| Compound | Symmetry | System | Method | Remark | Result | expt. |
|---|---|---|---|---|---|---|
| CsLaS$_{2}$ (cesium lanthanum sulfide) | R$\bar{3}$m | - | PET-OMAD-S (machine-learned potential) | without LO-TO splitting | highest Γ-point phonon frequency 221 cm⁻¹ | - |
| Ga$_{4}$TeSe$_{2}$S | P3m1 | +3% biaxial strain in the (0001) plane, other dimensions held | HSE06 hybrid DFT | doubtful: the step to a band edge, which was taken from another method's bands, may not hold here | computed band-gap energy 0.92 eV | - |
| Al7PAs6 | R3 | - | PET-MAD-S 1.6 (machine-learned potential) | - | lowest zone-centre optic mode frequency (negative when imaginary) 104.7 cm⁻¹ | - |
| RuFeNiSi$_{6}$ (ruthenium iron nickel silicide) | Imm2 | - | MACE-MPA-0 (machine-learned potential) | - | V/N 13.7 Å³/atom | - |
| Cs$_{2}$PbSnBr$_{6}$ (cesium lead tin bromide) | P4/mmm | on the lattice of Cs2PbSnI6 | HSE06@PBE | - | computed smallest direct gap 2.320 eV | - |
| WMoS$_{2}$Se$_{2}$ | P$\bar{6}$m2 | -2.4% biaxial strain in the (0001) plane | rev-vdW-DF2 | - | strain energy 18.70 meV atom⁻¹; average in-plane stress (tensile positive) -6.556 GPa | - |
| MnSe | I-4m2 | -2% biaxial strain in the (110) plane | MACE-MPA-0 (machine-learned potential) | doubtful | V/N 26.4 Å³/atom | unstrained MnSe (P63mc): volume = 24.70 Å³/atom (diffraction) |
| Cs$_{3}$ZnCl$_{5}$ (cesium zinc chloride) | I4/mcm | +1.5% uniaxial strain along [110] | DFT (PBEsol) | - | V/N 33.5 Å³/atom | unstrained Cs3ZnCl5 (I4/mcm): volume = 34.39 Å³/atom (292 K, diffraction) |
| CdZnSSe | P3m1 | -1.2% uniaxial strain along [0001] | PET-MAD-S 1.6 (machine-learned potential) | - | strain energy 0.923 meV atom⁻¹; uniaxial stress (tension positive) -1.008 GPa | - |
| beta-MoGe2 | I4/mmm | +0.5% biaxial strain in the (001) plane | DFT (PBEsol) | - | unit cell dimension a 3.315 Å; cell length c 8.173 Å; crystal density 8.919 g/cm3; average nearest-neighbor distance ⟨d$_{NN}$⟩ 2.665 Å; shortest Mo–X distance (X in the first shell) 2.693 Å; largest Mo–ligand distance in the first coordination shell 2.761 Å | unstrained MoGe2 (β, I4/mmm): a = 3.313, c = 8.195 Å (X-ray diffraction); unstrained MoGe2 (β, MoSi2 type, I4/mmm): density = 8.91 g/cm³ (calculated from X-ray cell) |
| ZrVS$_{2}$Se$_{2}$ | - | two-dimensional crystal | DFT (PBEsol) | doubtful | total magnetic moment per atom 0.16 Bohr magnetons per atom | - |
| LaCuOS | P4/nmm | +1.5% biaxial strain in the (110) plane, other dimensions held | DFT (PBE) | - | lowest zone-centre optic mode frequency (negative when imaginary) 50.50 cm⁻¹; one-third of the trace of the high-frequency dielectric tensor 7.337; isotropically averaged refractive index n(λ → ∞) 2.709 | - |
| GeC | P6$_{3}$/mmc | - | GFN1-xTB (tight binding) | doubtful: it relaxed to a cell whose proportions differ from the given one's by over 8%; without LO-TO splitting | highest Γ-point phonon frequency 808 cm⁻¹ | - |
| WMoO$_{6}$ (tungsten molybdenum oxide) | Pmm2 | - | PET-MAD-S 1.6 (machine-learned potential) | - | lowest zone-centre optic mode frequency (negative when imaginary) -246.8 cm⁻¹ | - |
| GeSb2Te4 | I-4m2 | - | DFT (PBEsol) | - | unit cell dimension a 6.017 Å; cell length c 11.87 Å; crystal density 6.385 g/cm3; average nearest-neighbor distance ⟨d$_{NN}$⟩ 2.968 Å; shortest Sb–X distance (X in the first shell) 3.009 Å; largest Sb–ligand distance in the first coordination shell 3.041 Å | GeSb2Te4 (stable, layered, R-3m): density = 6.467 g/cm³ (calculated from lattice parameters) |
| Ge$_{5}$S$_{4}$Se$_{6}$ | P$\bar{3}$m1 | +3.6% biaxial strain in the (0001) plane | DFT-LDA | - | DOS near E$_{F}$ (about ±0.4 eV) 0.299 states/eV per atom; strain energy 19.07 meV atom⁻¹; average in-plane stress (tensile positive) 3.685 GPa | - |
| Zr2HfO6 | Immm | - | DFT (PBE) | - | computed smallest direct gap 3.770 eV | - |
| C$_{3}$Si$_{7}$ | I$\bar{4}$m2 | - | PET-OMat-S (machine-learned potential) | - | lowest zone-centre optic mode frequency (negative when imaginary) -568.2 cm⁻¹ | - |
| Mg$_{3}$ZnO$_{4}$ (magnesium zinc oxide) | C2/m | - | DFT (PBE) | without LO-TO splitting | highest Γ-point phonon frequency 539 cm⁻¹ | - |
| AuGaSSe | R3m | - | PBE+D3(BJ) | - | V/N 23.4 Å³/atom | - |
| Mg3CdZn2O6 | P3m1 | - | MACE-MPA-0+D3(BJ) (machine-learned potential) | - | elastic modulus C$_{44}$ 29.28 GPa; polycrystalline Poisson's ratio ν (Hill average) 0.359; isotropic aggregate V$_{P}$ 6.113 km s⁻¹; polycrystalline shear wave velocity 2.867 km s⁻¹; θ$_{D}$ from the mean sound velocity 412.4 K | - |
| Pt-Ni-Cu compound Pt$_{2}$NiCu$_{9}$ | P4/mmm | -2% biaxial strain in the (110) plane | EAM (force field) | - | V/N 11.4 Å³/atom | - |
| Al$_{6}$PAs$_{5}$ | Pm | - | rSCAN | doubtful: it includes the strain energy of another functional's geometry | formation energy from the elements -0.66 eV atom⁻¹ | - |
| TlFeSn2O6 | P4mm | - | PBE+U | - | V/N 14.9 Å³/atom | - |